Calculated properties

Task: estimate the DFT (r2SCAN) result for YScTaNbO8 [P2] (-1.2% uniaxial strain along [001]).
Answer: longest distance from O to its first shell of neighbours 2.480 Å and mean transverse strain 0.358 %

Task: estimate the GFN1-xTB (tight binding) result for Pt3S2Se4 [Cm] (under uniaxial strain of -1% in the [001] direction) (remark: doubtful: it relaxed to a cell whose proportions differ from the given one's by over 8%).
Answer: density of states within about 0.2 eV of the Fermi level 0.078 states/eV per atom, energy relative to the unstrained cell 0.072 meV/atom and uniaxial stress, positive in tension -0.077 GPa

As measured, unstrained K2SnTe3 (Cmce) has a volume of 36.01 Å³/atom (170 K, diffraction).
Task: estimate the PBE+D3 result for K2SnTe3 [Cmce] ((010) in-plane biaxial strain of -1.5%).
Answer: volume 36.0 Å³ per atom

Q: What does DFT (PBEsol) give for PbSiGe2 [P-4m2]?
A: The density of states within about 0.2 eV of the Fermi level is 0.098 states/eV per atom.

Q: What does DFT (PBEsol) give for CdMnSe2 [C2/m]?
A: The largest spin moment on one atom is 4.136 μB.

Q: What does PET-OMat-S (machine-learned potential) give for Ni3Pd [Cmmm] (at 16 GPa)?
A: The volume is 11.3 Å³ per atom.

Task: estimate the DFT (PBE) result for Tm2VCo5B2 [P4/mbm].
Answer: formation energy -0.35 eV per atom

Task: estimate the PW91 result for WMoZn12 [R-3m] (-4.5% biaxial strain in the (0001) plane, other dimensions held) (remark: doubtful).
Answer: density of states within about 0.4 eV of the Fermi level 0.365 states/eV per atom and spin polarisation near the Fermi level -11.92 %

Experiment gives PaOBr3 (C2/m) a volume of 27.98 Å³/atom (diffraction).
Task: estimate the rVV10 result for PaOBr3 [C2/m].
Answer: volume 29.0 Å³ per atom

Task: estimate the MACE-MPA-0 (machine-learned potential) result for Mn2FeZnC [P4/mmm] (under uniaxial strain of -0.8% in the [001] direction).
Answer: energy relative to the unstrained cell 0.699 meV/atom and uniaxial stress, positive in tension -2.444 GPa

Q: What does HSE06+D3(BJ) give for NaAlGe [F-43m]?
A: The calculated smallest direct gap is 0.837 eV.

Q: What does PET-OMAD-S (machine-learned potential) give for Pb2Hg2SeTe3 [Cm]?
A: The shear modulus (Hill average) is 8.02 GPa, the Young's modulus (Hill average) is 22.32 GPa, the Poisson's ratio (Hill average) is 0.392, the longitudinal speed of sound in a polycrystal is 2.401 km/s, the transverse speed of sound in a polycrystal is 1.012 km/s and the elastic Debye temperature is 105.3 K.